Calculated properties

Cu2InGaO4 (space group P-3m1), +1.2% biaxial strain in the (0001) plane by PBE0 => calculated smallest direct gap 3.487 eV
ordered Mg0.5Zn0.5O (space group I4_1/amd) by DFT (PBEsol) (remark: doubtful) => hole mass (harmonic mean over directions) 0.821 m_e
CaTiO3 (space group Imma), on the lattice of SrTiO3 by DFT (PBE) => calculated smallest direct gap 2.079 eV; vs measured: unstrained CaTiO3 (orthorhombic perovskite, Pnma): smallest direct gap = 3.5 eV (Gamma-Gamma, approximate)
CaSnTi2O6 (space group Pmm2) by MACE-MPA-0 (machine-learned potential) => lowest optical phonon at the zone centre (negative if imaginary) 100.9 cm⁻¹
In6P5As (space group C222) by GFN1-xTB (tight binding) => volume 27 Å³/atom
Cs2LiLaCl6 (space group P4/mmm), -3% biaxial strain in the (001) plane by DFT (PBE) => lattice constant a 7.360 Å, lattice constant c 5.715 Å, density 3.349 g/cm³, mean distance to the nearest neighbour 2.828 Å, shortest distance from Cs to its first shell of neighbours 3.680 Å, longest distance from Cs to its first shell of neighbours 3.866 Å; vs measured: Cs2LiLaCl6 (elpasolite, Fm-3m): density = 3.3 g/cm³ (single crystal, Ce-doped)
KSn2 (space group Fd-3m) by SevenNet-0 (machine-learned potential) => volume 33 Å³/atom
GeSe2 (space group P6_222) by r2SCAN+rVV10 => mean electron effective mass 0.09 m_e
TiSiC2 (space group P63mc), +3% biaxial strain in the (0001) plane by DFT-LDA => energy relative to the unstrained cell 25.13 meV/atom, mean in-plane stress, positive in tension 11.40 GPa
AlInGa4N6 (space group Cm), +0.75% shear strain between [100] and [010] by DFT (PBE) => mean distance to the nearest neighbour 1.953 Å, shortest distance from Al to its first shell of neighbours 1.900 Å, longest distance from Al to its first shell of neighbours 1.932 Å
C54 TiSi2 by DFT (PBEsol) => lattice constant a 4.762 Å, lattice constant b 8.182 Å, lattice constant c 8.498 Å, density 4.174 g/cm³, mean distance to the nearest neighbour 2.523 Å, shortest distance from Ti to its first shell of neighbours 2.535 Å; vs measured: a = 4.8, b = 8.27, c = 8.55 Å (quoted from Rosenkranz and Frommeyer, on the paper's own axes), density = 4.07 g/cm³
Ca2RuPbO6 (space group P4/mmm) by DFT (PBEsol) => formation energy -1.6 eV/atom
SnSeTe (space group P3m1), -1.5% uniaxial strain along [1-100] by PBE+D3(BJ) => lattice constant a 4.072 Å, lattice constant c 5.601 Å, density 6.661 g/cm³, mean distance to the nearest neighbour 2.880 Å, shortest distance from Te to its first shell of neighbours 2.963 Å, longest distance from Te to its first shell of neighbours 3.257 Å
fluorite CdF2 by r2SCAN meta-GGA => lattice constant a 5.404 Å, density 6.332 g/cm³, mean distance to the nearest neighbour 2.340 Å, shortest distance from Cd to its first shell of neighbours 2.340 Å, longest distance from Cd to its first shell of neighbours 2.340 Å; vs measured: a = 5.388 Å (cubic), density = 6.382 g/cm³ (293 K, given as specific gravity)
EuPd2Si2 (space group I4/mmm) by PW91 => largest spin moment on one atom 6.578 μB
Cu6In3Al2GaO12 (space group P-31m), +1% biaxial strain in the (0001) plane by DFT (PBE) => calculated band gap 0.6 eV